{"compound": "MgZnSnO4", "space_group": "Imma", "method": "DFT (r2SCAN)", "bulk modulus K [GPa]": 155}
{"compound": "TmMn2O5", "space_group": "Pbam", "method": "hybrid DFT (HSE06)", "remark": "4f levels left out", "calculated E_g [eV]": 3.0}
{"compound": "MgGeAs2", "space_group": "I-42d", "method": "PBEsol, with HSE06's band energies", "electron mobility weighted by the density-of-states effective mass to the power 3/2 [cm²/(V s)]": 130, "weighted hole mobility μ(m*_DOS/m_e)^(3/2) [cm²/(V s)]": 110, "μ_h ⊥ c (tetragonal, trigonal or hexagonal) [cm²/(V s)]": 390, "electron mobility μ_n parallel to c (tetragonal, trigonal or hexagonal symmetry) [cm²/(V s)]": 4100, "ambipolar mobility [cm²/(V s)]": 973}
{"compound": "Rh2Sn3S3", "space_group": "R-3", "method": "Boltzmann equation in r2SCAN+rVV10", "fraction of the phonon thermal conductivity carried by interband tunneling at room temperature (r2SCAN BTE) [%]": 1.88, "lattice thermal conductivity anisotropy ratio κ_max/κ_min at room temperature (BTE, r2SCAN)": 1.13, "worst-direction phonon thermal conductivity k_ph at room temperature (Boltzmann transport, r2SCAN) [W m-1 K-1]": 9.56, "average phonon broadening relative to mode frequency at room temperature from the BTE with the r2SCAN functional [%]": 0.64, "BTE-calculated mean phonon thermal conductivity κ_ph at room temperature using the r²SCAN functional [W m-1 K-1]": 9.98}
{"compound": "Sc3MgC", "space_group": "Pm-3m", "method": "DFT (r2SCAN)", "largest site-resolved magnetic moment [μ_B]": 0.15, "magnetic polarization J [T]": 0.12, "absolute DOS spin polarization at E_F [%]": 28, "energy by which FM order is favored over the best competing order [meV per magnetic atom]": 12}
{"compound": "CuZn2InSe4", "space_group": "I-42m", "method": "hybrid DFT (HSE06)", "BTE-calculated κ_latt in the direction of easiest heat flow at room temperature (DFT-HSE06) [W m-1 K-1]": 8.06}
{"compound": "Fe5Co6Al", "space_group": "P-3m1", "method": "DFT (r2SCAN)", "bulk modulus K [GPa]": 200}
{"compound": "SrCaZn", "space_group": "Pnma", "system": "(201)-oriented surface", "method": "DFT (r2SCAN)", "work function [eV]": 2.7}
{"compound": "TaNb2Mo2", "space_group": "I4/mmm", "method": "DFT (r2SCAN)", "average volume per atom [Å³ per atom]": 17}
{"compound": "wurtz-kesterite Ag2ZnSiS4", "lab value": "band gap = 3.28 eV (monoclinic, direct)", "method": "DD-RSH-CAM with spin-orbit coupling", "calculated E_g [eV]": 3.6}
{"compound": "SrBi2Nb2O9", "space_group": "Cmc21", "lab value": "volume = 13.53 Å³/atom (diffraction)", "method": "hybrid DFT (HSE06)", "average volume per atom [Å³ per atom]": 14}
{"compound": "Mg2PtSi2", "space_group": "C2/m", "system": "(10-1) surface", "method": "DFT (r2SCAN)", "work function [eV]": 4.0}
{"compound": "Ba3MoO6", "space_group": "P21/c", "method": "hybrid DFT (HSE06)", "calculated E_g [eV]": 3.6}
{"compound": "Ca3PdSi3", "space_group": "C2/m", "system": "(20-1) surface", "method": "DFT (r2SCAN)", "γ_surf [J/m²]": 0.7}
{"compound": "PdCr2O6", "space_group": "P42/mnm", "method": "r2SCAN+U, with independent particles", "extinction coefficient k of the film at 248 nm": 1.88, "optical constant n of the film at a wavelength of 248 nm": 2.55}
{"compound": "chalcopyrite LiAlTe2", "method": "r2SCAN+rVV10", "lattice thermal conductivity κ_a at room temperature from r2SCAN BTE calculations [W m-1 K-1]": 5.63, "b-axis κ_l at room temperature obtained by solving the BTE with the r²SCAN functional [W m-1 K-1]": 5.63, "c-axis κ_lat at room temperature from first-principles Boltzmann transport (r²SCAN) [W m-1 K-1]": 7.55, "phonon MFP at 50% of cumulative κ_L at room temperature from the Boltzmann transport equation with r2SCAN [nm]": 78.2, "isotopically pure average lattice thermal conductivity at room temperature (r2SCAN, BTE) [W m-1 K-1]": 6.54, "four-phonon contribution to the total scattering rate of heat-carrying phonons at room temperature (BTE, r2SCAN) [%]": 15.2}
{"compound": "Mg4ZnSe5", "space_group": "P21", "system": "(10-3) surface", "method": "DFT (r2SCAN)", "γ_surf [J/m²]": 0.5}
{"compound": "thiospinel CuIr2S4", "space_group": "Fd-3m", "system": "wavelength: 633, thickness: 10", "method": "r2SCAN+rVV10", "polarization contrast in reflectance at 633 nm [points]": 0}
{"compound": "RbMoSbO6", "space_group": "Ima2", "method": "strained cells' levels (r2SCAN, without spin-orbit coupling)", "electron DP constant [eV]": 2.0}
{"compound": "Lu5Ni2Sb", "space_group": "I4/mcm", "method": "DFT (r2SCAN)", "enthalpy of formation [eV atom⁻¹]": -0.6}
{"compound": "Cr2O3(PO4)", "space_group": "P21", "method": "r2SCAN+U", "largest site-resolved magnetic moment [μ_B]": 2.32, "magnetic polarization J [T]": 0.26, "energy by which FM order is favored over the best competing order [meV per magnetic atom]": 1}
{"compound": "SmZn2", "space_group": "Imma", "method": "anisotropic Eliashberg theory in r2SCAN", "anisotropic Eliashberg T_c (r2SCAN) [K]": 3.1}
{"compound": "olivine LiCoAsO4", "method": "r2SCAN+U", "average volume per atom [Å³ per atom]": 11}
{"compound": "Rb3Tl3Bi2", "space_group": "Cmcm", "method": "DFT (r2SCAN)", "bulk modulus K [GPa]": 14}